Computed values

When monoclinic tricalcium tungstate (Ca3WO6) in P21/c, #14 is calculated with HSE06@PBE, the computed band-gap energy is 5.05 eV. As measured, it has a band gap of 3.6 eV (powder, diffuse reflectance).
When α-tin monoxide is calculated with rev-vdW-DF2, the computed band-gap energy is 0.22 eV. In experiments on it, the band gap is 0.7 eV (indirect, approximate).
We ran PBE on the (111) surface of cuprite-type silver(I) oxide in Pn-3m, #224 (10.7 Å thick layer) (remark: doubtful: it includes the strain energy of another functional's geometry) and found that its surface energy is 0.39 J m-2.
When the (010) surface of monoclinic In2GaAlAs4 in Cm, #8 (10.5 Å thick layer) is calculated with HSE06@PBE, the ionization potential is 5.36 eV.